tetragonal CuNiCr2 (space group P4/mmm, tetragonal) by HSE12 (remark: doubtful: it relaxed to a cell whose proportions differ from the given one's by over 8%) => volume 13.5 Å³ per atom
orthorhombic CdCu2SiS4 (space group Pmn21, orthorhombic), +1.5% biaxial strain parallel to (010) by SevenNet-l3i5 (machine-learned potential) => volume 19.8 Å³ per atom [expt.: unstrained CdCu2SiS4 (Pmn21): volume = 19.24 Å³/atom (diffraction)]
tetragonal Pd7Mo (space group I4/mmm, tetragonal), -0.75% biaxial strain parallel to (100) by GGA-PBEsol => volume 14.5 Å³ per atom
CTe2 (space group Pbcn), at 2 GPa by DFT-LDA => volume 25.4 Å³ per atom
tetragonal PbAg2SiO4 (space group I-4, tetragonal), at 8 GPa by r²SCAN => volume 13.4 Å³ per atom
Pd3RuTe6 (space group Cm) by GGA-PBEsol => volume 23.0 Å³ per atom
rhombohedral BiGaCd2O6 (space group R3, rhombohedral) by SevenNet-0 (machine-learned potential) => volume 13.0 Å³ per atom
tetragonal MnW2Ti (space group P4/nmm, tetragonal) by r²SCAN => volume 14.6 Å³ per atom
tetragonal VBi2AsO8 (space group I-4, tetragonal) by AM05 => volume 12.8 Å³ per atom
hexagonal PdUGe (space group P-62m, hexagonal) by SevenNet-0 (machine-learned potential) => volume 19.7 Å³ per atom
TaTiNb4Ge4 (space group P4/m), +1.5% biaxial strain in the (110) plane by r²SCAN => volume 16.8 Å³ per atom
monoclinic Hf3Si2GeN8 (space group Cm, monoclinic), at 10 GPa by HSE => volume 10.5 Å³ per atom
monoclinic Co2TaB (space group P21/c, monoclinic) by r²SCAN => volume 10.5 Å³ per atom
Zn4SiGe3O12 (space group Cm), +2% biaxial strain in the (010) plane by GGA-PBEsol => volume 13.6 Å³ per atom
hexagonal NiMnGe (space group P63/mmc, hexagonal) by GGA-PBEsol => volume 12.0 Å³ per atom
CaCu2SiSe3Te (space group Cm), Cm order with 44% unlike pairs by PET-MAD-S 1.6 (machine-learned potential) (remark: doubtful) => volume 24.3 Å³ per atom